Computed values

| Formula | Space group | System | Theory | Remark | Result | lab value |
|---|---|---|---|---|---|---|
| ordered Hf$_{0.25}$Zr$_{0.75}$O$_{2}$ | R$\bar{3}$m, #166 | - | DFT (PBEsol) | - | formation energy -3.5 eV/atom | - |
| orthorhombic perovskite barium metatitanate | - | under 4 GPa pressure | PW91 | - | enthalpy relative to the Pm-3m structure -5.69 meV/atom | - |
| ordered Hf$_{0.25}$Zr$_{0.75}$N | Cmmm, #65 | - | MACE-MPA-0 (machine-learned potential) | - | formation energy -1.8 eV/atom | - |
| A15 SnV$_{3}$ | Pm$\bar{3}$n, #223 | - | LAK | - | density of states within about 0.2 eV of the Fermi level 1.285 states/eV per atom | - |
| Al$_{8}$CuAg$_{6}$Pt | Pmmm, #47 | - | EAM (force field) | doubtful: it relaxed to a cell whose proportions differ from the given one's by over 8% | bulk modulus 99 GPa | - |
| wurtzite gallium monoarsenide | - | -1.5% [11$\bar{2}$0] uniaxial strain | bond-order (force field) | - | volume 23 Å³/atom | unstrained GaAs (F-43m): volume 22.59 Å³/atom (diffraction) |
| SnC$_{2}$O$_{6}$ | C2, #5 | - | DFT (PBEsol) | - | electron effective mass 0.66 m_e | - |
| SnZrSe$_{4}$ | Imma, #74 | -1% equibiaxial strain in (100) | DFT (PBE) | - | density of states within about 0.4 eV of the Fermi level 0.271 states/eV per atom; energy relative to the unstrained cell 1.075 meV/atom; mean in-plane stress, positive in tension -0.587 GPa | - |